1. orthorhombic Y₃GaO₆ (yttrium gallium oxide) (Cmc2₁), at 12 GPa: LDA atomic volume 11.9 Å³ per atom
2. tetragonal Rb₂ZnH₄ (rubidium zinc hydride) (I4/mmm): AM05 (remark: doubtful) direction-averaged hole mass m_h (harmonic mean) 0.536 m_0
3. monoclinic Zr₃S₄Se₂ (C2/m): r²SCAN+D3(BJ) softest optical mode frequency at q = 0 (negative if unstable) 59.44 1/cm
4. rhombohedral ZrV₂C₂ (zirconium vanadium carbide) (R-3m): r²SCAN+SOC DOS within ~0.2 eV of E_F 0.377 states/eV per atom
5. chalcopyrite zinc germanium arsenide (I-42d), -2% uniaxial strain along [100]: PBEsol strain energy E_s 1.999 meV/atom, uniaxial stress σ (positive in tension) -1.405 GPa
6. B2AsSb (R3m), +1.6% biaxial strain in the (0001) plane: r2SCAN cell length a 3.615 angstrom, c lattice constant 17.39 angstrom, crystallographic density D_x 5.524 g/cm³, mean nearest-neighbour distance 2.137 angstrom, shortest bond length from As to its first coordination sphere 2.063 angstrom, longest As–X distance (X = first-shell neighbor) 2.188 angstrom
7. tetragonal Mn₂Pt₃Cu intermetallic (P4/mmm): PBEsol atomic volume 13.6 Å³ per atom
8. trigonal CaTlSbCl₆ (P312): r2SCAN direction-averaged hole mass m_h (harmonic mean) 1.541 m_0
9. Mg2SnGe2O8 (C2/m): r²SCAN+D3(BJ)-ATM m_e* 0.33 m_0
10. NbTe4 (P4/mcc): LDA atomic volume 27.6 Å³ per atom [measured: volume 28.88 Å³/atom (diffraction)]
11. tetragonal Nb₈TeS₃ (I4mm): r²SCAN+rVV10+SOC calculated E_gap 0.00 eV
12. orthorhombic MnPtNi₄ intermetallic (Cmmm), -0.75% uniaxial strain along [100]: HSE06 net magnetic moment μ 1.34 μ_B/atom